HSE06 hybrid DFT gives Sr5Hg7Ti12O36 (space group Imm2) a computed VBM–CBM gap of 3.41 eV.

DD-r²SCANH with spin-orbit coupling predicts that pyrochlore Y2Pt2O7 has a computed VBM–CBM gap of 3.21 eV.

DD-r²SCANH with spin-orbit coupling gives LiGeBS4 (space group I-4, no. 82) a computed VBM–CBM gap of 3.96 eV.

As measured, Mg0.5Zn0.5O (alloy) has a band gap of 4.5 eV (film). HSE06 hybrid DFT predicts that MgZnO2 (space group F-43m, no. 216) has a computed VBM–CBM gap of 3.50 eV.

HSE06 hybrid DFT gives Cu3In3Te4I4 (space group P-4) a computed VBM–CBM gap of 1.53 eV.

G0W0 with spin-orbit coupling predicts that CsSb3O4I2 (space group P1, no. 1) has a computed VBM–CBM gap of 3.50 eV.

HSE06 hybrid DFT gives Cs4BaI6 (space group I4/mmm) a computed VBM–CBM gap of 4.03 eV.

GW (G0W0 from r²SCAN) gives Cs2NaSbSe4 (space group I-42m, no. 121) a computed VBM–CBM gap of 3.38 eV.

r2SCAN meta-GGA predicts that double perovskite Sr2DyNbO6 (remark: 4f levels left out) has a computed VBM–CBM gap of 3.83 eV.

r2SCAN meta-GGA predicts that ZrTaN3 (space group C2/m, no. 12) has a computed VBM–CBM gap of 0.65 eV.

HSE06 hybrid DFT gives GePS (space group Cmcm, no. 63) a computed VBM–CBM gap of 1.33 eV.

r²SCANh gives Sr2GeS4 (space group P21, no. 4) a computed VBM–CBM gap of 3.69 eV.

As measured, InO(OH) (Pmn21) has an optical gap of 3.7 eV (at an unstated temperature, by diffuse reflectance, on a powder). r²SCAN+rVV10 gives InO(OH) (space group Pmn21, no. 31) a computed VBM–CBM gap of 2.58 eV.

GGA-PBEsol gives Na3Pt4B2 (space group Amm2, no. 38) a computed VBM–CBM gap of 0.00 eV.

HSE06 hybrid DFT gives Na2Sr2PbO5 (space group C2/m, no. 12) a computed VBM–CBM gap of 2.85 eV.

HSE06 hybrid DFT gives RuAsTe (space group P21/c) a computed VBM–CBM gap of 1.64 eV.

r2SCAN meta-GGA gives CsRbSeO4 (space group Cmcm) a computed VBM–CBM gap of 4.59 eV.

r2SCAN meta-GGA predicts that Hf2NH2 (space group P-3m1, no. 164) has a computed VBM–CBM gap of 0.00 eV.

GW (G0W0 from r²SCAN) gives WSBr4 (space group I4, no. 79) (start: r²SCAN) a computed VBM–CBM gap of 2.81 eV.

HSE06 hybrid DFT gives Cs2Ge2Se5 (space group C2/c, no. 15) a computed VBM–CBM gap of 2.70 eV.

HSE06 hybrid DFT gives RbAg2TaS4 (space group I-42m) a computed VBM–CBM gap of 1.63 eV.

HSE06 hybrid DFT predicts that PbFCl-type YOCl has a computed VBM–CBM gap of 6.43 eV.

HSE06 hybrid DFT predicts that Ge5Sb2Se8 (space group Cm, no. 8) has a computed VBM–CBM gap of 0.52 eV.

r2SCAN meta-GGA gives Pd2In3 (space group P-3m1, no. 164) a computed VBM–CBM gap of 0.00 eV.